Computed values

compound & symmetry & case & theory & remark & result & lab value \\
\hline
β-UCdO$_{4}$ & - & - & PBEsol+U+SOC & - & calculated smallest direct gap 2.615 eV & - \\
triclinic Si$_{6}$H$_{16}$O$_{4}$P$_{2}$ & No. 2 & - & LDA & doubtful: it includes the strain energy of another functional's geometry & energy of formation -0.60 eV per atom & - \\
ZrGe5P8 & I-4 & - & r2SCAN & - & energy of formation 0.04 eV per atom & - \\
Cu3Ni3Cd2 & Pmmm & - & r2SCAN+rVV10 & - & volume 12.8 Å³ per atom & - \\
rhombohedral TcCuF$_{6}$ & No. 148 & (0001)-plane biaxial strain: -0.75% & r2SCAN & - & strain normal to the (0001) plane 0.606 % & - \\
monoclinic Y$_{3}$AsOS$_{2}$ & No. 12 & - & MS1 & doubtful: the gap is so narrow that the bands may be crossed or inverted & calculated band gap 0.05 eV & - \\
Ca8Co & Fm-3m & - & HISS & - & shear modulus (Hill average) 8.46 GPa; Young's modulus (Hill average) 21.87 GPa; elastic constant C11 23.15 GPa; elastic constant C12 14.82 GPa; elastic constant C44 13.54 GPa; Poisson's ratio (Hill average) 0.293 & - \\
trigonal Ru$_{2}$Pt$_{7}$ & No. 162 & - & HSE06 & - & elastic constant C33 466.7 GPa; elastic constant C44 94.31 GPa; Poisson's ratio (Hill average) 0.369; longitudinal speed of sound in a polycrystal 4.526 km/s; transverse speed of sound in a polycrystal 2.062 km/s; elastic Debye temperature 282.5 K & - \\
Ca3SeO6 & R-3 & - & r2SCAN+rVV10 & - & hole mass (harmonic mean over directions) 2.292 m_e & - \\
tetragonal SrAg$_{6}$Sn$_{2}$ & No. 123 & - & PBEsol & without LO-TO splitting & top optical phonon 178 cm⁻¹ & - \\
hexagonal CoZn$_{8}$ & No. 189 & - & PBEsol+SOC & - & net moment 0.04 μB per atom & - \\
BaCuTe2 & P4/nmm & - & MS2 & doubtful: it includes the strain energy of another functional's geometry & energy of formation -0.97 eV per atom & - \\
Ir6NiRu & Cmmm & +2.4% biaxial strain in the (001) plane & r2SCAN & - & energy relative to the unstrained cell 33.74 meV/atom; mean in-plane stress, positive in tension 15.77 GPa & - \\
TaCu5 & P-62m & - & HSE06 & doubtful: it includes the strain energy of another functional's geometry & energy of formation 0.15 eV per atom & - \\
monoclinic HfTi$_{2}$Zn$_{2}$Al$_{2}$ & No. 12 & - & SevenNet-0 (machine-learned potential) & - & volume 16.4 Å³ per atom & - \\
orthorhombic PdGa & No. 62 & - & PET-OMat-S (machine-learned potential) & - & volume 15.8 Å³ per atom & PdGa (P213): volume 14.68 Å³/atom (295 K, diffraction) \\
AgPO3 & R-3 & - & PBEsol & - & volume 10.5 Å³ per atom & AgPO3 (P21/c): volume 13.24 Å³/atom (293 K, diffraction) \\
tetragonal Co$_{2}$AuSn & No. 123 & - & MACE-MPA-0 (machine-learned potential) & without LO-TO splitting & top optical phonon 192 cm⁻¹ & - \\
tetragonal Ba$_{5}$Pt$_{2}$Sn & No. 140 & - & SevenNet-l3i5 (machine-learned potential) & - & elastic constant C44 13.70 GPa; Poisson's ratio (Hill average) 0.332; longitudinal speed of sound in a polycrystal 2.574 km/s; transverse speed of sound in a polycrystal 1.292 km/s; elastic Debye temperature 128.1 K & - \\
cubic Pb$_{2}$AlNbO$_{6}$ & No. 225 & - & DD-r2SCANH & - & calculated band gap 3.91 eV & - \\
Sn2Pb2SeTe3 & Cmmm & at 2 GPa & PBEsol & - & volume 29.9 Å³ per atom & - \\
hexagonal NaBeAs & No. 194 & (10$\bar{1}$0)-plane biaxial strain: -1% & LDA & - & calculated smallest direct gap 1.526 eV & - \\
hexagonal Nb$_{4}$Zn$_{3}$ & No. 191 & - & HSE06 & - & lowest optical phonon at the zone centre (negative if imaginary) 142.0 cm⁻¹ & - \\
C16H12N2O8PtS4 & P-1 & at 8 GPa & r2SCAN+D3(BJ) & - & lattice constant a 7.192 Å; lattice constant b 7.165 Å; lattice constant c 8.732 Å; density 2.972 g/cm³; mean distance to the nearest neighbour 1.213 Å; shortest distance from Pt to its first shell of neighbours 2.265 Å & C16H12N2O8PtS4 (P-1): a = 7.701, b = 8.451, c = 8.682 Å (173 K, X-ray diffraction, on the paper's own axes) \\